How well do first-principles methods describe KVHBP2O9 (P-1)?

Volume. Calculations give 11.47 Å³/atom with r2SCAN+U. Measurements give 11.39 Å³/atom (295 K, diffraction).